Q: What does PET-OMat-S (machine-learned potential) give for ordered Hf0.2Zr0.8N (I4/m, tetragonal) (remark: without LO-TO splitting)?
A: The highest Γ-point phonon frequency is 481 cm-1.

Q: What does MACE-MPA-0 (machine-learned potential) give for AgGaOS (P3m1, trigonal)?
A: The lowest Γ-point phonon frequency excluding acoustic modes (imaginary reported as negative) is -25.13 cm-1.

Task: estimate the GGA-PBE result for InGaTe2 (I222) (-1% biaxial strain in the (100) plane).
Answer: maximum first-shell bond length around indium 3.557 Å and out-of-plane strain ε⊥ for the (100) orientation 0.404 %

Task: estimate the PET-OMat-S (machine-learned potential) result for HfZrN (hafnium zirconium nitride) (Pm, monoclinic).
Answer: formation enthalpy -1.3 eV per atom

Task: estimate the r²SCAN result for Hf2ZrTiO8 (R3m) (at 2 GPa).
Answer: hole effective mass mh* harmonically averaged over directions 0.745 mₑ

Task: estimate the revPBE result for ordered Ga0.75In0.25N (P-43m, cubic).
Answer: V/N 13 Å³ per atom

Task: estimate the PET-OMat-S (machine-learned potential) result for intermetallic AgZn5AlSn (R3m, rhombohedral).
Answer: lowest Γ-point phonon frequency excluding acoustic modes (imaginary reported as negative) 37.85 cm-1

Task: estimate the PBE0+D3(BJ)-ATM result for ordered Hf0.5Zr0.5Se2 (P-4m2, tetragonal).
Answer: calculated direct band gap 1.747 eV

Task: estimate the PW91 result for HFeSe2 (Pnnm) (+2% biaxial strain in the (001) plane).
Answer: near-Fermi-level density of states (DOS, window half-width ≈ 0.2 eV) 0.533 states/eV per atom

Task: estimate the r²SCAN result for ordered NbW0.5Mo0.5S4 (Pmm2, orthorhombic) (under biaxial strain of +2% in the (010) plane).
Answer: near-Fermi-level density of states (DOS, window half-width ≈ 0.4 eV) 0.386 states/eV per atom

Q: What does r²SCAN give for CsCu2Cl3 (cesium copper chloride) (Cmcm, orthorhombic) (under biaxial strain of +0.8% in the (001) plane)?
A: The strain energy is 0.017 meV atom⁻¹ and the average in-plane stress (σxx + σyy)/2 (tensile > 0) is 0.128 GPa.

Task: estimate the PBE+U result for Li2CrI6O18 (P3, trigonal).
Answer: formation enthalpy -1.1 eV per atom

Q: What does GGA-PBEsol give for Fe2Pt2SnSb (R3m)?
A: The calculated band-gap energy is 0.0 eV.

Task: estimate the GGA-PBEsol result for NiAs-type MoN (P63/mmc) (+2% uniaxial strain along [11-20]).
Answer: c-axis lattice parameter 5.615 Å, ρ 9.224 g/cm3, mean distance to the closest neighbouring atom 2.161 Å, minimum distance from N to its nearest neighbors 2.161 Å, maximum first-shell bond length around nitrogen 2.166 Å and mean lateral strain ε_lat -0.485 %
Experiment gives unstrained MoN (hexagonal) a density of 9.18 g/cm³ (theoretical (full) density).

Task: estimate the GGA-PBE result for rhodochrosite (MnCO3) (R-3c) (-1.5% biaxial strain in the (10-10) plane).
Answer: calculated direct band gap 2.300 eV

Task: estimate the HSE06@PBE result for ordered GeS0.5Se0.25Te0.25 (Pm, monoclinic) (uniaxial [100] strain of -2%).
Answer: calculated band-gap energy 1.0 eV

Q: What does MACE-MPA-0 (machine-learned potential) give for GaAl6P7 (R3m)?
A: The formation enthalpy is -0.6 eV per atom.

Q: What does PET-OMAD-S (machine-learned potential) give for AlB2 (aluminum boride) (P6/mmm, hexagonal) (with the lattice vectors of MgB2)?
A: The bulk modulus B0 is 122 GPa.
As measured, unstrained AlB2 (P6/mmm) has a bulk modulus of 170 GPa.

Q: What does DFT-LDA give for VSnSe2S2 (P3m1, trigonal) (remark: doubtful: it includes the strain energy of another functional's geometry)?
A: The formation enthalpy is -0.5 eV per atom.

Task: estimate the GGA-PBEsol result for Ag5CuSn2 (Pmm2) (-3% biaxial strain in the (010) plane).
Answer: near-Fermi-level density of states (DOS, window half-width ≈ 0.2 eV) 0.277 states/eV per atom

Q: What does PBE+D3(BJ) give for 1T-TaS2 (P-3m1) (-1% uniaxial strain along [1-100]) (remark: without LO-TO splitting)?
A: The highest Γ-point phonon frequency is 378 cm-1.
Experiment gives unstrained TaS2 (2H, P63/mmc) a highest zone-centre phonon of 400 cm⁻¹ (Raman spectroscopy).

Task: estimate the GGA-PBEsol result for HfZr3O8 (P-4m2) (+1.8% shear strain between [110] and [001]).
Answer: electron effective mass 0.82 mₑ

Task: estimate the GGA-PBEsol result for anatase TiO2 (I41/amd).
Answer: V/N 11 Å³ per atom
In experiments on it, the volume is 11.36 Å³/atom (diffraction).

Task: estimate the r²SCAN result for TiN (titanium nitride).
Answer: V/N 10 Å³ per atom
In experiments on it, the volume is 9.51 Å³/atom (diffraction).

Q: What does MACE-MPA-0+D3(BJ) (machine-learned potential) give for ordered Mg0.5Zn0.5Sn0.5Ge0.5O3 (R3, rhombohedral)?
A: The V/N is 11 Å³ per atom.

Task: estimate the GGA-PBEsol result for Zn3O4 (zinc oxide) (Fd-3m, cubic).
Answer: ρ 5.817 g/cm3, mean distance to the closest neighbouring atom 1.968 Å, cell parameter a 8.407 Å and average first-shell bond length around the Zn site 2.011 Å

Task: estimate the GGA-PBEsol result for intermetallic In5Sn (R32, rhombohedral) (remark: without LO-TO splitting).
Answer: highest Γ-point phonon frequency 118 cm-1

Q: What does GGA-PBE give for Al2O3 (aluminum oxide) (Pna2_1, orthorhombic) (under biaxial strain of +1.2% in the (010) plane) (remark: doubtful)?
A: The hole effective mass mh* harmonically averaged over directions is 2.882 mₑ.

Task: estimate the PBEsol+D3(BJ) result for anti-CdCl2-type Cs2O (R-3m).
Answer: V/N 30 Å³ per atom
In the lab, Cs2O (R-3m) shows a volume of 33.10 Å³/atom (diffraction).

Task: estimate the rSCAN result for ordered GaSb0.5As0.5 (C2/m, monoclinic) (remark: doubtful: so small a gap may close between the k-points).
Answer: calculated band-gap energy 0.0 eV
When GaSb0.5As0.5 (alloy, F-43m) is measured, the band gap is 0.81 eV.

Q: What does rVV10 give for ordered WSe0.5Te1.5 (P3m1, trigonal) (under biaxial strain of +2.4% in the (0001) plane)?
A: The calculated band-gap energy is 0.3 eV.

Q: What does GGA-PBEsol give for La2FeScO6 (lanthanum iron scandium oxide) (P4/mmm, tetragonal) (with the lattice vectors of La2FeAlO6)?
A: The calculated band-gap energy is 0.0 eV.